First-principles data

Compound & Symmetry & System & Theory & Remark & Result & experimental value \\
\hline
antiferrodistortive SrTiO₃ & - & - & DD-r2SCANH & - & calculated maximum bandgap in the neighbourhood of the Fermi energy 3.807 eV; calculated occupied-unoccupied gap 3.807 eV & band gap = 3.26 eV (perovskite, single crystal, 3 K, optical absorption) \\
YScRuAg & P4mm & (110) surface, 11.7 Å film & HSE06 & doubtful: it includes the strain energy of another functional's geometry & γ_surf 1.4 J/m² & - \\
LaY₂Fe₈Ni intermetallic & R3m, no. 160 & - & PBEsol & - & formation energy from the elements 0.0 eV atom⁻¹ & - \\
GaAl7P4As4 & P1 & neutral Al vacancy (site 6 of 7), 32-atom cell & r2SCAN & - & average outward displacement of the defect's nearest neighbors -0.031 angstrom; maximum host-atom displacement 0.124 angstrom & - \\
1T-TiSe₂ & P-3m1, no. 164 & Cd at the Ti position, 1 in 9 & rev-vdW-DF2 & doubtful: it includes the strain energy of another functional's geometry & substitutional energy 3.7 eV & - \\
Sc₃Pt₂Ag₃ intermetallic & P-62m, no. 189 & - & HSE06 & - & DOS near E_F (about ±0.4 eV) 0.479 states/eV per atom; Hill shear modulus 38.45 GPa; aggregate Young's modulus Y (VRH) 102.2 GPa; elastic stiffness constant C11 158.0 GPa; elastic stiffness constant C12 83.72 GPa; elastic stiffness constant C13 74.56 GPa & - \\
SnSTe & I4₁md, no. 109 & neutral S-on-Sn antisite, 24-atom cell, from the pure elements & r2SCAN & - & defect formation energy 1.5 eV & - \\
potassium iron silver fluoride (KFeAgF₆) & C2, no. 5 & (100) facet, 11.8 Å film & HSE06 & - & γ_surf 0.3 J/m² & - \\